First-principles data

YSeH (space group P6̄m2, no. 187), uniaxial strain ∥ [112̄0]: +2.4%
functional: DFT (PBEsol)
remark: without LO-TO splitting
highest zone-center phonon frequency: 1110 cm-1

ordered Ge₀.₇₅Sn₀.₂₅ (space group P3m1, no. 156)
functional: DFT (PBE)
remark: without LO-TO splitting
highest zone-center phonon frequency: 257 cm-1

ordered In₀.₅Al₀.₅Sb (space group P3m1, no. 156), uniaxial strain ∥ [112̄0]: +1%
functional: DFT-LDA
remark: without LO-TO splitting
highest zone-center phonon frequency: 311 cm-1

ordered TiSi₀.₅Ge₀.₅ (space group P2/m, no. 10), uniaxial strain ∥ [100]: -3.6%
functional: PET-OMat-S (machine-learned potential)
remark: without LO-TO splitting
highest zone-center phonon frequency: 354 cm-1

WSO₆, 2D sheet
functional: SevenNet-0 (machine-learned potential)
remark: without LO-TO splitting
highest zone-center phonon frequency: 1396 cm-1

nickeline (NiAs), ε_biax = -0.8% in the (0001) plane
functional: SevenNet-0 (machine-learned potential)
remark: without LO-TO splitting
highest zone-center phonon frequency: 191 cm-1

NaTl-type LiAl, +1.5% equibiaxial strain in (001), other strain components zero
functional: SevenNet-l3i5 (machine-learned potential)
remark: without LO-TO splitting
highest zone-center phonon frequency: 360 cm-1

Ga₂AlP₂As (space group P3m1, no. 156)
functional: DFT (PBEsol)
remark: without LO-TO splitting
highest zone-center phonon frequency: 425 cm-1

ordered Ge₀.₇₅Si₀.₂₅ (space group P6̄m2, no. 187), uniaxial strain ∥ [0001]: +3%
functional: DFT (PBEsol)
remark: without LO-TO splitting
highest zone-center phonon frequency: 386 cm-1

AgNO2 (space group Imm2), +2.4% uniaxial strain along [100], other dimensions held
functional: DFT-LDA
remark: without LO-TO splitting
highest zone-center phonon frequency: 1304 cm-1

AlN, at the lattice parameters of GaN
functional: DFT (PBEsol)
remark: without LO-TO splitting
highest zone-center phonon frequency: 651 cm-1
experiment: AlN (F-43m): highest zone-centre phonon 646 cm⁻¹ (film, infrared spectroscopic ellipsometry)

zircon-type LuVO₄, uniaxial strain ∥ [001]: +1.5%
functional: DFT (PBE)
remark: without LO-TO splitting
highest zone-center phonon frequency: 879 cm-1
experiment: unstrained LuVO4 (I41/amd): highest zone-centre phonon 901 cm⁻¹ (Raman)

Ag₂S (space group Pn3̄m, no. 224)
functional: PET-MAD-S 1.6 (machine-learned potential)
remark: without LO-TO splitting
highest zone-center phonon frequency: 351 cm-1

tetragonal CsO₂, ε_biax = -2% in the (001) plane
functional: DFT-LDA
remark: without LO-TO splitting
highest zone-center phonon frequency: 1203 cm-1
experiment: unstrained CsO2 (I4/mmm): highest zone-centre phonon 1137 cm⁻¹ (300 K, Raman)

Cs₂SnBrI₅ (space group I4mm, no. 107)
functional: PET-OMAD-S (machine-learned potential)
remark: without LO-TO splitting
highest zone-center phonon frequency: 182 cm-1

Li₂AuSn (space group F4̄3m, no. 216)
functional: DFT (PBE)
remark: without LO-TO splitting
highest zone-center phonon frequency: 333 cm-1

trigonal Te (space group P3₂21, no. 154), uniaxial strain ∥ [11̄00]: +1.6%
functional: PBEsol+D3
remark: without LO-TO splitting
highest zone-center phonon frequency: 129 cm-1
experiment: unstrained Te (P3221): highest zone-centre phonon 141 cm⁻¹ (Raman at room temperature)

AgHF₂ (space group R3̄m, no. 166)
functional: DFT (PBEsol)
remark: doubtful; without LO-TO splitting
highest zone-center phonon frequency: 1721 cm-1

Al₂GaAs₃ (space group I4̄m2, no. 119)
functional: GFN1-xTB (tight binding)
remark: without LO-TO splitting
highest zone-center phonon frequency: 352 cm-1

MnFeCo₂ (space group P4/mmm, no. 123)
functional: MEAM (force field)
remark: without LO-TO splitting
highest zone-center phonon frequency: 283 cm-1

rock-salt ScSe (space group Fm-3m)
functional: DFT (PBEsol)
remark: without LO-TO splitting
highest zone-center phonon frequency: 247 cm-1

rock salt PbTe (space group Fm3̄m, no. 225)
functional: r2SCAN meta-GGA
remark: without LO-TO splitting
highest zone-center phonon frequency: 30 cm-1
experiment: highest zone-centre phonon 18 cm⁻¹ (rock salt, 5 K, optical spectroscopy)

ordered Sc₀.₅In₀.₅N (space group P3m1, no. 156), +1.5% equibiaxial strain in (0001), other strain components zero
functional: DFT (PBEsol)
remark: without LO-TO splitting
highest zone-center phonon frequency: 540 cm-1

TiTaW₆ (space group Pmmm, no. 47)
functional: EAM (force field)
remark: without LO-TO splitting
highest zone-center phonon frequency: 283 cm-1

Ag₂BiNbO₆ (space group R3̄, no. 148)
functional: PET-OMat-S (machine-learned potential)
remark: without LO-TO splitting
highest zone-center phonon frequency: 690 cm-1

Pb₂ZrTiO₆ (space group Pmm2, no. 25)
functional: MACE-MPA-0 (machine-learned potential)
remark: doubtful: it relaxed to a cell whose proportions differ from the given one's by over 8%; without LO-TO splitting
highest zone-center phonon frequency: 739 cm-1

YScIn₂N₄ (space group R3̄m, no. 166)
functional: r2SCAN meta-GGA
remark: without LO-TO splitting
highest zone-center phonon frequency: 596 cm-1

CuAsBr4 (space group C2/m), at 1 GPa
functional: PBE+D3(BJ)
remark: without LO-TO splitting
highest zone-center phonon frequency: 225 cm-1

In₂B₂PSbAs₂ (space group C2, no. 5)
functional: PET-OMAD-S (machine-learned potential)
remark: without LO-TO splitting
highest zone-center phonon frequency: 657 cm-1

tetragonal BaTiO3 (space group P4mm)
functional: DFT (PBEsol)
remark: without LO-TO splitting
highest zone-center phonon frequency: 523 cm-1
experiment: highest zone-centre phonon 520 cm⁻¹ (tetragonal perovskite, powder, 300 K, Raman spectroscopy)

CoCl₃ (space group P3₂12, no. 153)
functional: rVV10
remark: without LO-TO splitting
highest zone-center phonon frequency: 348 cm-1

TlI, 2D sheet, under an in-plane biaxial strain of +1.5%
functional: DFT-LDA
remark: without LO-TO splitting
highest zone-center phonon frequency: 97 cm-1